First-principles data

Crystal & Space group & Case & Functional & Remark & Result & experiment \\
\hline
CoRuSc$_4$ & I422 & (100) slab, 9.4 Å thin film & r²SCAN+rVV10 & - & surface energy per unit area 1.36 J m-2 & - \\
CoFe$_4$Mn$_2$ & C2 & - & PBEsol & doubtful: it relaxed to a cell whose proportions differ from the given one's by over 8% & magnetization M 0.07 μ_B/atom & - \\
Ba2YNbO6 & Fm-3m & (110) surface, 8.9 Å film & r²SCAN & - & calculated smallest direct gap 2.719 eV & bulk Ba2YNbO6 (Fm-3m): band gap = 3.8 eV (powder, diffuse reflectance) \\
AlCuSSe & Cc & - & HSE06 & - & formation energy -0.90 eV per atom & - \\
CdHg3Zn2S6 & P3m1 & Mg substituting for Zn (site 2 of 2), 1 in 6 & WC & doubtful: it includes the strain energy of another functional's geometry & substitutional energy -1.49 eV & - \\
Co$_2$RhTi & P4/mmm & V$_{Ti}^{0}$ center, 32-atom supercell, elemental reference states & r²SCAN & doubtful: the cells may be in different spin or electronic states, so their differences needn't come from the stated change & defect formation energy 0.32 eV & - \\
A15 trimolybdenum silicide & Pm$\bar{3}$n & Sn$_{Si}$ center, 1 of 8 replaced & PBEsol & - & substitutional energy 1.75 eV & - \\
YScGa & P4/nmm & (100) surface, 12.7 Å film & r²SCAN+D3(BJ)+SOC & doubtful: it includes the strain energy of another functional's geometry & surface energy per unit area 1.45 J m-2 & - \\
Ca$_2$SCl$_2$ & R$\bar{3}$m & - & LDA & - & orientationally averaged effective hole mass (harmonic average) 0.946 mₑ & - \\
ZnSnBaSb$_2$ & Cc & Se$_{Sb}$ center (8-fold site), 1 of 12 replaced & HSE06 & - & substitutional energy -0.56 eV & - \\
Ti4InN2S & P-6m2 & Tl substituting for In, 1 in 4 & optB86b-vdW & - & density of states N(E) averaged over approximately E$_F$ ± 0.4 eV 0.510 states/eV per atom & - \\
SnGa$_6$Cu$_3$Ca$_3$Si$_2$ & C2 & - & PET-OMAD-S (machine-learned potential) & - & polycrystalline shear modulus in the Voigt-Reuss-Hill approximation 25.43 GPa; VRH-averaged elastic modulus E 67.76 GPa; largest normal-mode wavenumber at the simulation cell's Brillouin-zone center 368.3 cm⁻¹; energy of mixing ΔE$_{mix}$ (reference states: CaCuGa$_2$Si and CaCuGa$_2$Sn, both in space group Imm2) -1.688 meV per atom; Poisson's ratio (Hill) 0.332; longitudinal sound speed in the polycrystalline material 4.305 km/s & - \\